Calculated properties

Compound, Space group, experiment, Theory, Result
Sc3InSe, P21/m, -, r2SCAN meta-GGA, modulus of rigidity 35.9 GPa; E 92.5 GPa; Poisson's coefficient ν 0.29; D_calc 4.92 g/cm3; incompressibility K 72.4 GPa; universal elastic anisotropy index 0.90
LiBa2Fe2N3, "C2/c, monoclinic", -, r²SCAN with spin–orbit coupling, orbital magnetic moment of iron with spins along [1 0 −0.48] 0.035 Bohr magnetons; m_orb(Fe) for M ∥ b 0.036 Bohr magnetons
Sc4ZrAl5, "P4/mmm, tetragonal", -, r2SCAN meta-GGA, orbital-resolved DOS at EF for Sc 3d (eV⁻¹ per Sc atom) 0.63; orbital-resolved DOS at EF for Zr 4d (eV⁻¹ per Zr atom) 1.16; orbital-resolved DOS at EF for Al 3p (eV⁻¹ per Al atom) 0.11
GdCo4B, P6/mmm, -, r2SCAN meta-GGA, spectral width of the hyperbolic regime 0.00 eV; average interband ε₂ between 800 and 2500 nm 44
Ba3(CO3)Cl4, "Pnma, orthorhombic", -, r2SCAN meta-GGA, band gap pressure coefficient -7.7 meV/GPa; calculated dE_g/d ln V 0.26 eV; calculated dE_g^dir/d ln V 0.20 eV; incompressibility K 33.9 GPa
AgAsSeO6, "P312, trigonal", -, r2SCAN meta-GGA, average volume of silver atoms by Bader partitioning 18.8 Å3; average volume of arsenic atoms by Bader partitioning 6.0 Å3; average volume of selenium atoms by Bader partitioning 6.5 Å3; average volume of oxygen atoms by Bader partitioning 12.8 Å3
TiMnRh2, P4/mmm, -, r2SCAN meta-GGA, average Bader charge of Ti 1.53 e; average Bader charge of Mn 0.76 e; average Bader charge of Rh -1.14 e
K6NbTlAs4, "Pnma, orthorhombic", "volume = 31.54 Å³/atom (293 K, diffraction)", r²SCAN+rVV10, atomic volume 31 Å^3/atom